Crystal & Space group & Case & Functional & Remark & Calculated E$_g$ (direct) [eV] & expt. \\
\hline
As$_2$Se$_3$ (arsenic selenide) & - & nanosheet & HSE06@PBE & - & 2.421 & - \\
Si$_2$As$_3$PO$_{14}$ & No. 1 & - & RPBE & - & 2.697 & - \\
Ge2BiSbTe5 & R3m & - & HSE & doubtful: the step to a band edge, which was taken from another method's bands, may not hold here & 0.442 & - \\
K3NaCr2O8 & P-3m1 & at 1.5 GPa & SCAN & - & 3.166 & - \\
ordered HgS$_{0.5}$Te$_{0.5}$ & No. 156 & (0001) biaxial strain, ε = -2% & r2SCANh & doubtful: the k-mesh, or the interpolation on it, may be too coarse & 0.253 & - \\
ordered GaTe$_{0.5}$Se$_{0.5}$ & - & nanosheet, +4.5% uniaxial strain along the shortest lattice vector, other dimensions fixed & GGA-PBE & - & 1.105 & - \\
Sr$_3$HfTi$_2$O$_9$ & No. 123 & uniaxial [001] strain of +1.2% & r²SCAN & - & 2.545 & - \\
LiInO$_2$ (lithium indium oxide) & No. 156 & in the LiGaO$_2$ lattice & GW (G0W0 from PBE) & - & 1.604 & - \\
Rh2O3(III)-type indium(III) oxide & - & +0.75% [100]/[001] shear strain & PBE0 & - & 3.353 & unstrained In2O3 (Ia-3): band gap 2.6 eV \\
GaAl$_2$N$_3$ & No. 156 & (0001) biaxial strain, ε = +1% & GW (G0W0 from PBE) & - & 4.089 & GaAl2N3 (alloy, P63mc): band gap 4.87 eV (film, optical transmittance and reflectance) \\
ordered Sn$_{0.5}$Ge$_{0.5}$Sb$_2$Te$_4$ & - & nanosheet & PBE+D3(BJ) & - & 0.375 & - \\
In$_7$PAs$_6$ & No. 146 & (11-20) biaxial strain, ε = -1.5% & HSE & - & 0.625 & - \\
Au$_2$BiScO$_4$ & No. 164 & (0001) biaxial strain, ε = +1.5% & AM05 & - & 1.884 & - \\
InS (indium monosulfide) & - & nanosheet, in-plane ε$_{xx}$ = ε$_{yy}$ = -1% & GGA-PBE & - & 2.169 & - \\
La4Zr3O12 & R-3 & -0.8% biaxial strain in the (10-10) plane & r²SCAN & - & 4.482 & - \\
GeO (germanium monoxide) & - & nanosheet & MS2 & - & 2.430 & - \\
ordered Ge$_{0.5}$Si$_{2.5}$N$_4$ & No. 82 & uniaxial [110] strain of -1% & GGA-PBEsol & - & 3.771 & - \\
ordered LiTa$_{0.5}$Nb$_{0.5}$O$_3$ & No. 38 & - & HSE06@PBE & - & 5.401 & - \\
Cd$_3$S$_2$Se & No. 156 & (0001) biaxial strain, ε = -2% & r²SCAN & - & 1.031 & - \\
ordered Sn$_{0.25}$Ge$_{0.75}$S$_{0.25}$Se$_{0.75}$ & No. 6 & uniaxial [010] strain of +1.2% & HSE06@PBE & - & 1.364 & - \\
LiTaO3 & P4/mbm & - & GW (G0W0 from PBE) & - & 3.946 & LiTaO3 (R3c): smallest direct gap 4.9 eV (298 K) \\
TiSi2O6 & C222 & +3% biaxial strain in the (001) plane & HSE & - & 5.742 & - \\
MgSnO2 & P4/nmm & - & r2SCAN+rVV10 & - & 2.202 & - \\
brownmillerite Sr2In2O5 & Ima2 & - & r²SCAN & - & 1.369 & - \\
ScInN2 & C2/m & +1% biaxial strain in the (001) plane & GGA-PBEsol & - & 1.346 & - \\
CuI & P3m1 & +2% biaxial strain in the (0001) plane, other dimensions held & GLLB-SC & - & 3.222 & unstrained CuI (zincblende, F-43m): band gap 3.1 eV \\
orthorhombic cadmium titanate & No. 62 & - & HSEsol & - & 3.669 & band gap 2.8 eV (powder, diffuse reflectance) \\
TaNbO5 & Pmm2 & - & GGA-PBE & - & 2.580 & - \\
ordered Ga$_{0.5}$Al$_{0.5}$N & No. 160 & - & HSE06@PBE & - & 3.801 & - \\
ordered W$_{0.25}$Mo$_{0.75}$Se$_{0.5}$Te$_{1.5}$ & No. 156 & - & LDA (VWN) & - & 0.311 & - \\
HfSn$_2$SiO$_8$ & No. 65 & - & HSE06@PBE & - & 4.072 & - \\
ordered KSn$_{0.5}$Ge$_{0.5}$Cl$_3$ & No. 6 & under biaxial strain of +1.5% in the (100) plane, other dimensions fixed & LAK & - & 3.475 & - \\